| formula | space group | system | theory | remark | result | experimental value |
|---|---|---|---|---|---|---|
| (100) Ca2Zr3O8 surface | C2/m | 10.5-Å-thick slab | DFT-PBEsol | - | surface energy 0.75 J/m² | - |
| Sr2CoZnO2Se2 | Cm | neutral O_{i} defect, 32-atom host supercell | DFT-PBEsol | - | net spin moment of the cell 0.000 μB; largest spin moment on one atom 1.968 μB | - |
| AgSO4 | P-1 | Cl_{S} defect, substituted fraction x = 1/6 | r2SCAN+rVV10 | doubtful: it includes the strain energy of another functional's geometry | substitution energy 6.21 eV | - |
| Hf4NbN5 | I4/m | - | GAM | - | density of states within about 0.2 eV of the Fermi level 0.264 states/eV per atom | - |
| Ag3Cu2 | P4mm | - | DFT-HSE06 | - | density of states within about 0.2 eV of the Fermi level 0.245 states/eV per atom | - |
| (10-11) CaTiO3 surface | R-3 | 17.4-Å-thick slab | DFT (LDA) | doubtful: it includes the strain energy of another functional's geometry | surface energy 1.23 J/m² | - |
| ordered In0.375Ga0.625Sb | P-4m2 | neutral V_{In} defect (site 2 of 2), 32 atoms per supercell, pure elements as reference | optPBE-vdW | doubtful: it includes the strain energy of another functional's geometry | formation energy 0.81 eV | - |
| UBiTe | P4/nmm | - | PBEsol+SOC | - | net magnetic moment 0.74 μB per atom | saturation moment per atom 0.7333 μB (single crystal, along c, 2 K, VSM magnetisation against field) |
| SnGeSe2 | P3m1 | neutral Ge vacancy (site 2 of 3), 36-atom cell, from the pure elements | DFT-HSE06 | doubtful: it includes the strain energy of another functional's geometry | formation energy 0.37 eV | - |
| rhombohedral Al4C3 | R-3m | As substituting for C (5-fold site), 1 in 27 | DFT (LDA) | - | calculated widest gap near the Fermi level 1.207 eV; calculated gap between filled and empty levels 0.000 eV | undoped Al4C3 (R-3m): band gap 2.3 eV (single crystal, optical absorption) |
| Mn2Ga2Sn | - | (0001) film, about 15 Å thick (on the ordered crystal's own axes) | DFT-r2SCAN | doubtful | work function 4.77 eV | - |
| BaPd2Al | R-3m | Zn substituting for Al, 1 in 8 | vdW-DF3-opt2 | - | density of states within about 0.4 eV of the Fermi level 0.442 states/eV per atom | - |